Calculated properties

NaSb2F7 (C2)
functional: DFT (r2SCAN)
E_f: -2.59 eV per atom

TlTeF5 (P2_1/m)
functional: DFT (r2SCAN)
E_f: -2.22 eV per atom

LiCl·H2O (Cmcm)
functional: DFT (r2SCAN)
E_f: -1.48 eV per atom
experimental value: formation enthalpy -712.5 kJ/mol for LiH2ClO (powder, 298.15 K, National Bureau of Standards evaluation of thermochemical measurements)

Sr5Ni3Al2O14 (C2)
functional: DFT (r2SCAN)
E_f: -2.39 eV per atom

RbPd2P2 (I4/mmm)
functional: DFT-PBE
E_f: -0.47 eV per atom

TiTeS (P3m1)
functional: rev-vdW-DF2
E_f: -1.06 eV per atom

PbPtS2 (P4bm)
functional: DFT-PBEsol
E_f: -0.41 eV per atom

KLiSi2O5 (P2_1)
functional: DFT (r2SCAN)
E_f: -2.80 eV per atom

ScHf5As6Se12 (P31m)
functional: DFT (r2SCAN)
E_f: -1.16 eV per atom

B2 HfRh, no spin
functional: r2SCAN+rVV10
E_f: -0.88 eV per atom
experimental value: HfRh (Pm-3m): formation enthalpy -191.6 kJ/mol (experimental value quoted from Topor and Kleppa)

CsCe2N3 (P-3m1)
functional: r2SCAN+rVV10
E_f: -1.29 eV per atom

RbY(SO4)2 (P-3m1)
functional: DFT (r2SCAN)
E_f: -2.25 eV per atom